With DFT (PBEsol), we obtain for neutral Zn_{Mg} in MgZn5S5Te (space group P3m1) (relative to the pure elements, supercell of 48 atoms) an E_form of 1.12 eV. Calculations on CaRhSb2 (space group R3m) with DFT (PBEsol) yield a DOS near E_F (about ±0.4 eV) of 0.420 states/eV per atom. Calculations on Ca3AuIn3Si2 (space group P-62m) with MS2 yield a DOS near E_F (about ±0.4 eV) of 0.219 states/eV per atom. Calculations on a thin (100)-oriented layer of Y2AuSi2 (around 10 Å in thickness, indices relative to the ordered structure's axes) with DFT (PBEsol) yield a WF of 3.14 eV. With hybrid DFT (HSE06), we obtain for Bi_{S} (site 3 of 3) in enargite-type Cu3SbS4 (site fraction 1/16) a DOS near E_F (about ±0.4 eV) of 0.251 states/eV per atom. Calculations on FeTaNbO6 (space group Cm) with DFT (LDA) yield a max. atomic spin moment m_s of 3.582 μ_B. Calculations on neutral As_{Li} in Li2CaZrAs4 (space group P4mm) (calculated in a cell of 32 atoms) with DFT (r2SCAN) yield a DOS near E_F (about ±0.4 eV) of 0.226 states/eV per atom. With PET-MAD-S 1.6 (machine-learned potential), we obtain for Y3Cu2AgAl3 (space group P-6) a VRH shear modulus G of 46.01 GPa, a Young's modulus (Voigt–Reuss–Hill average) of 115.3 GPa, a highest Γ-point phonon frequency of the simulation cell of 285.0 1/cm, an enthalpy of mixing ΔH_mix from the P-62m end members YAgAl and YCuAl of -5.635 meV atom⁻¹, a ν (Hill average) of 0.253 and a longitudinal sound speed in the polycrystalline material of 5.077 km/s. Calculations on BaLaNO (space group R3m) with DFT (r2SCAN) yield a reciprocal of the direction-averaged inverse hole effective mass of 1.130 m0. With DFT (r2SCAN), we obtain for neutral V_{Pt} (next to 8 Al, 1 Ni, 4 Pt and 1 Ru) in RuPt2Ni2Al5 (space group P4mm) (relative to the pure elements, supercell of 40 atoms) an E_form of 1.92 eV. Calculations on Rb_{Cs} in CsCaN3O6 (space group R3) (site fraction 1/4) with DFT (PBEsol) yield a theoretical widest DOS gap near the Fermi level E_F of 2.619 eV and a theoretical HOMO-LUMO gap of 2.619 eV. With DFT (r2SCAN), we obtain for Na3Pb2Cl8 (space group P-1) a volumetric mass density of 3.444 g cm⁻³, a mean nearest-neighbour distance of 2.745 Å, a lattice parameter a of 7.708 Å, a cell parameter along the b axis of 7.987 Å, a c of 8.031 Å and an avg. distance from Na to its 6 NNs of 2.836 Å. Calculations on TiV3ZnAlC2 (space group Cm) with DFT (r2SCAN) yield a ΔH_f of -0.59 eV atom⁻¹. Calculations on YSc3Al4O12 (space group Pm) with HSE06+BSE yield an electron–hole binding energy of the lowest direct excitonic state of 0.804 eV, an excitation energy of the lowest-lying bright excitonic state of 5.944 eV and a refractive index n at 589 nm with electron-hole interaction of 2.065. Calculations on Hf4Ir3RhAs4 (space group P-43m) with DFT (LDA) yield a V/N of 18.1 Å³/atom. Calculations on Ce2InGe2 (space group P4/mbm) with MACE-MPA-0 (machine-learned potential) yield a B_0 of 60 GPa. With TM, we obtain for the (001) surface of ScAu3 (space group Pmmn) (5.0 Å film) a WF of 4.55 eV. With r2SCAN+D3(BJ), we obtain for the (10-10) YZrP2 surface (space group R-3m) (8.8 Å thick film) a DOS near E_F (about ±0.2 eV) of 0.457 states/eV per atom. Calculations on the (010) surface of YGe2NbO6 (space group Amm2) (9.3 Å film) with HISS yield a conduction band minimum below the vacuum level of 3.04 eV. With mBEEF, we obtain for ZnInNO (space group Pca21) an optical transition energy (median) of 5.403 eV. Calculations on a thin (110)-oriented layer of SrLa2 (ca. 8 Å thick) with WC yield a DOS near E_F (about ±0.2 eV) of 1.539 states/eV per atom. With r2SCAN+rVV10, we obtain for P_{O} (next to 3 Ga and 1 Ni) in inverse spinel nickel gallate (space group Imma) (site fraction 1/16) (remark: not the ground state) a theoretical widest DOS gap near the Fermi level E_F of 0.396 eV and a theoretical HOMO-LUMO gap of 0.396 eV. Experiment gives NiGa2O4 (alloy, Fd-3m) a band gap of 3.8 eV (film, spectroscopic ellipsometry). With DFT (PBEsol), we obtain for neutral V_{O} (site 4 of 10) in Mg2HfTi3O10 (space group Cm) (relative to the pure elements, supercell of 48 atoms) an E_form of 5.92 eV. Calculations on neutral V_{Sc} (site 2 of 3) in ScAlN2 (space group P2/m) (calculated in a cell of 32 atoms) with DD-r2SCANH yield a theoretical HOMO-LUMO gap of 0.000 eV, a total spin moment per cell of 3 μ_B and a max. atomic spin moment m_s of 0.651 μ_B. Calculations on neutral In_{Rh} in Ca2RhIn3 (space group R-3m) (relative to the pure elements, supercell of 24 atoms) with DFT (PBEsol) (remark: doubtful: the cell, or its vacuum, may be too small for this result) yield an E_form of 0.47 eV. Calculations on neutral In_{Co} in Zr3Co2In3 (space group P31m) (relative to the pure elements, supercell of 24 atoms) with DFT (r2SCAN) yield an E_form of 0.58 eV. Calculations on P_{O} (site 2 of 4) in barium tellurate (space group P2_1/c) (site fraction 1/32) with evGW@r2SCAN yield a theoretical widest DOS gap near the Fermi level E_F of 3.467 eV and a theoretical HOMO-LUMO gap of 3.467 eV. With MACE-MPA-0 (machine-learned potential), we obtain for Ta substituting for Nb (3-fold site) in Ba5Nb4O15 (space group P-3m1) (1 in 4) a substitution energy E_sub of -0.94 eV. Calculations on Ni7Cu2 (space group P-62m) with BEEF-vdW yield a DOS near E_F (about ±0.2 eV) of 1.562 states/eV per atom, a near-E_F spin polarization of -77.55 % and a max. atomic spin moment m_s of 0.656 μ_B. Calculations on a (100) film of Fe4Ni5 (about 11 Å thick ({110} on the underlying cubic axes), with Ru for the outermost Fe) with HISS yield a DOS near E_F (about ±0.2 eV) of 0.229 states/eV per atom, a near-E_F spin polarization of -1.83 % and a max. atomic spin moment m_s of 3.414 μ_B. With hybrid DFT (HSE06), we obtain for the (11-20) PtPd2Au surface (space group C2/m) (4.2 Å thick film) a DOS near E_F (about ±0.2 eV) of 0.862 states/eV per atom. Calculations on IrRh7 (space group Fm-3m) with DFT (LDA) yield a DOS near E_F (about ±0.4 eV) of 1.303 states/eV per atom.